Simulation summary

We ran r2SCAN on MnCo$_{4}$Pd$_{4}$ (I4/mmm) and found that its net moment is 1.4 μB/atom. We ran WC on CaYSe$_{2}$ (R-3m) (+4.5% (0001) biaxial strain) and found that its reflectance at 589 nm is 10.27 %, its refractive index at 589 nm is 1.747, its extinction coefficient at 589 nm is 0.491, its refractive index at 193 nm is 1.848 and its extinction coefficient at 193 nm is 2.099. We ran PBEsol on Pb$_{2}$ScBiO$_{6}$ (R-3) (ε = +1.5% along [0001], all other strain components zero) and found that its mean electron mass is 0.55 m_e. We ran PBEsol on EuZnIn (Imm2) (+1.6% (001) biaxial strain) and found that its spin polarisation near the Fermi level is 70.42 %, its largest spin moment on one atom is 6.826 μB, its energy relative to the unstrained cell is 3.300 meV/atom and its mean in-plane stress, positive in tension is 1.330 GPa. When HfW$_{3}$N$_{2}$ (P4mm) is calculated with PBEsol, the elastic constant C33 is 561.3 GPa, the elastic constant C44 is 144.6 GPa, the Poisson's ratio (Hill average) is 0.279, the longitudinal speed of sound in a polycrystal is 5.682 km/s, the transverse speed of sound in a polycrystal is 3.145 km/s and the elastic Debye temperature is 450.9 K. When Zr4N3 (R3m) (+0.8% biaxial strain in the (0001) plane) is calculated with LAK (remark: doubtful: the average over energy may be far from the value at the Fermi level itself, and can even change the other way), the density of states within about 0.2 eV of the Fermi level is 0.657 states/eV per atom. As measured, unstrained Ca2Ta2O7 (Fd-3m) has a volume of 12.67 Å³/atom (diffraction). We ran PET-OMAD-S (machine-learned potential) on calcium pyrotantalate (Fd-3m) (-2% (001) biaxial strain) and found that its volume is 12 Å³/atom. We ran r2SCAN on GeC$_{2}$As$_{4}$ (Pn-3m) and found that its volume is 74 Å³/atom. We ran r2SCAN on CsRbK$_{2}$Pt$_{2}$Te$_{4}$ (C2) (ε$_{biax}$ = +1% in the (010) plane, all other strains zero) and found that its energy relative to the unstrained cell is 1.599 meV/atom and its mean in-plane stress, positive in tension is 0.714 GPa. We ran AM05 on MnFe$_{6}$Al$_{5}$ (Cmmm) and found that its net moment is 0.4 μB/atom. When MoV3O8 (P2/m) is calculated with PBEsol, the density of states within about 0.4 eV of the Fermi level is 0.537 states/eV per atom, the spin polarisation near the Fermi level is 48.30 % and the largest spin moment on one atom is 1.207 μB. When SrZnBiSb (I4/mmm) is calculated with HSE06, the energy of formation is -0.6 eV/atom. When Sn$_{6}$TeSe (Pmm2) (-0.8% (010) biaxial strain) is calculated with TM, the theoretical band gap is 0.0 eV. When Pb$_{4}$SnS$_{3}$Se$_{2}$ (I4/mmm) is calculated with LDA, the volume is 25 Å³/atom. Experimentally, unstrained MgSiAs2 (I-42d) has a band gap of 1.83 eV. When chalcopyrite magnesium silicon arsenide (I-42d) (-3% (100) biaxial strain) is calculated with LDA, the theoretical band gap is 1.0 eV. We ran PBEsol on Sc2In2Al3N7 (Cm) (-1.6% uniaxial strain along [010]) and found that its volume is 10 Å³/atom. When RbAuTeSe$_{2}$ (C2/c) is calculated with PET-OMat-S+D3(BJ) (machine-learned potential), the lowest optical phonon at the zone centre (negative if imaginary) is 22.40 cm⁻¹. We ran PBEsol on Zr$_{3}$CP (Cmcm) and found that its lowest optical phonon at the zone centre (negative if imaginary) is 123.4 cm⁻¹. When Mn$_{3}$Pt (P-4m2) (+3% (100) biaxial strain) is calculated with PBEsol, the net moment is 0.0 μB/atom. We ran PET-OMat-S (machine-learned potential) on Sc$_{2}$MnGeO$_{6}$ (R3) and found that its bulk modulus is 159 GPa. We ran PBEsol on TaMoAuAl$_{5}$ (Pmm2) and found that its volume is 15 Å³/atom. We ran rev-vdW-DF2 on WOBr4 (I4) (-1.5% biaxial strain in the (001) plane) and found that its hole mass (harmonic mean over directions) is 0.643 m_e, its energy relative to the unstrained cell is 1.382 meV/atom and its mean in-plane stress, positive in tension is -0.469 GPa. We ran r2SCAN on SrCr$_{4}$Se$_{8}$ (R-3m) (moments aligned ferromagnetically) and found that its energy of formation is -1.0 eV/atom. When niobium(II) sulfide (Fm-3m) is calculated with LDA (VWN) (remark: doubtful: it includes the strain energy of another functional's geometry), the energy relative to the NiAs type structure is 481.4 meV/atom.